Calculations on the (10-11) face of Al4 Pt2 Ti1 (R-3m) (10.9 Å film) with HSE12s yield a net magnetic moment of 0.15 μB per atom.

With LDA, we obtain for the (10-10) face of Li1 Te2 Ti1 (P-3m1) (10.1 Å film) a net magnetic moment of 0.15 μB per atom.

Calculations on the (100) face of Ga1 Ge1 Mn1 (I4/mmm) (7.8 Å film) with PBEsol yield a net magnetic moment of 0.82 μB per atom.

Calculations on Pt1 Pu2 (Pnma) with r2SCAN yield a net magnetic moment of 3.87 μB per atom.

With BEEF-vdW, we obtain for Ni5 P1 Pt6 (Immm) a net magnetic moment of 0.35 μB per atom.

Calculations on the (100) face of Ca1 Co1 Sb2 (P4/nmm) (8.5 Å film) with HSE06 yield a net magnetic moment of 0.53 μB per atom.

With BEEF-vdW, we obtain for L21 NbCo2Ga a net magnetic moment of 0.50 μB per atom. As measured, it has a saturation moment per atom of 0.3475 μB.

Calculations on the (010) surface of Pt3Ni4 (Immm) (7.1 Å film) with WC yield a net magnetic moment of 0.57 μB per atom.

With HSE06, we obtain for the (010) surface of Co2Pd6Ni (Fmmm) (11.1 Å film) (remark: doubtful: the cells may be in different spin or electronic states, so their differences needn't come from the stated change) a net magnetic moment of 0.84 μB per atom.

With PBEsol, we obtain for HoPO4 (I41/amd) a net magnetic moment of 0.67 μB per atom.

With PBEsol, we obtain for a (110) film of IrCo2Al (about 7 Å thick, with Ga for the outermost Al) a net magnetic moment of 0.22 μB per atom.

Calculations on the (101) face of Al3 Co2 Zn1 (P4/mmm) (10.9 Å film) with PBEsol yield a net magnetic moment of 0.08 μB per atom.

With r2SCAN, we obtain for Fe2Ir3RhPt3 (Cm) (remark: not the ground state) a net magnetic moment of 0.91 μB per atom.

With r2SCAN, we obtain for the (110) face of Al1 Ru1 Ta1 V1 (F-43m) (6.6 Å film) a net magnetic moment of 0.53 μB per atom.

Calculations on the (100) face of Fe7 Si1 (I4/mmm) (9.8 Å film) with PBEsol yield a net magnetic moment of 1.86 μB per atom.

Calculations on the (100) surface of FeGe2 (I4/mcm) (5.8 Å film) with r2SCAN yield a net magnetic moment of 0.77 μB per atom.